CsNaS [P$\bar{6}$m2] | SCAN | volume: 32.2 Å^3/atom; vs expt.: CsNaS (P4/nmm): volume 30.43 Å³/atom (diffraction)
RuCu2Al [F-43m] | r²SCAN | ρ: 8.439 g/cc | mean nearest-neighbor separation: 2.536 angstrom | lattice constant a: 5.856 angstrom | Ru-site bond length averaged over the 8 nearest neighbours: 2.536 angstrom
ScSbSe [P4/nmm], uniaxial [001] strain of +4.5% | HSE06 | min. optical phonon freq. at Γ (imag. as negative): 47.75 cm^-1
KLa2NbO6 [C2/m], -1.5% biaxial strain in the (010) plane | HSE06 | longest La–neighbour distance in the first coordination sphere: 2.607 angstrom | strain along the (010) plane normal: 0.796 %
NaMgAsO$_4$ [I$\bar{4}$], 20 GPa | r²SCAN | lattice constant a: 5.128 angstrom | length of lattice vector c: 5.965 angstrom | ρ: 3.943 g/cc | mean nearest-neighbor separation: 1.765 angstrom | minimum distance from Na to its nearest neighbors: 2.106 angstrom | longest Na–neighbour distance in the first coordination sphere: 2.106 angstrom
Ca4BiTe2Cl [I4/mmm] | BLYP (remark: doubtful) | hole effective mass (harmonic mean over directions): 0.521 m0
Au$_4$Sn$_3$GeAs$_4$ [P1] | rev-vdW-DF2 (remark: doubtful: it includes the strain energy of another functional's geometry) | enthalpy of formation: 0.00 eV per atom
ZnWS$_4$ [P2/c] | rVV10 | calculated energy gap: 0.00 eV